First-principles data

- Fe7Pb (I4/mmm, #139): PBEsol+DMFT long-time d-shell moment in the paramagnet (maximum over sites) 2.475 μ_B, largest instantaneous d-electron local moment 2.695 μ_B
- UIrSi2 (Immm, #71): MS1 density of states N(E) averaged over approximately EF ± 0.4 eV 0.965 states/eV per atom, spin polarization P close to the Fermi level 58.19 %, largest local spin magnetic moment μ_spin 2.070 μ_B
- NbCu2CoAl2 (Pmma, #51), -2% uniaxial strain along [010]: TM theoretical Eg 0.0 eV
- TaCo3Si5 (Imm2, #44): DFT-PBEsol theoretical Eg 0.0 eV
- H4MnAs3NS6 (R3, #146): r2SCAN+rVV10 atomic volume 18 A^3/atom; vs experiment: volume = 17.63 Å³/atom (93 K, diffraction)
- LaSc3As4S4 (Pm): DFT-r2SCAN heat of formation -1.5 eV/atom
- Mg2PbSnS4 (P2/m, #10): TPSS (remark: doubtful) effective mass of electrons 0.31 m₀
- AlMnNi2C (P4/mmm, #123): DFT-HSE06 atomic volume 11 A^3/atom